DFT results

derived from a Pourbaix diagram (r2SCAN+U, with tabulated energies of ions and oxides) gives NiPa2O6 (space group P42/mnm, tetragonal) a maximum Pourbaix decomposition energy per Ni atom at pH 0 from 1.23 to 1.8 V of 1.93 eV.